Calculated properties

PBE+D3(BJ) run on MoTaS4 [P-6m2, #187], shear strain of +2.25% between the [1-100] and [11-20] directions finished: avg. NN distance r_NN = 2.424 angstrom, distance from molybdenum to the closest atom in its first coordination shell = 2.406 angstrom, longest Mo–neighbour distance in the first coordination sphere = 2.424 angstrom
r²SCAN run on 4H-GeC, input structure: variant 2 in space group P63mc finished: K_0 = 190 GPa
SevenNet-0 (machine-learned potential) run on ordered ZrS1.25Se0.75 [Cm, #8] (remark: without LO-TO splitting) finished: maximum zone-center phonon frequency (no LO-TO splitting) = 310 1/cm
PBEsol+D4 run on 2H delafossite GaCuO2, (0001) biaxial strain, ε = +2% finished: atomic volume = 11.1 Å³/atom [experiment: unstrained GaCuO2 (R-3m): volume 11.32 Å³/atom (diffraction)]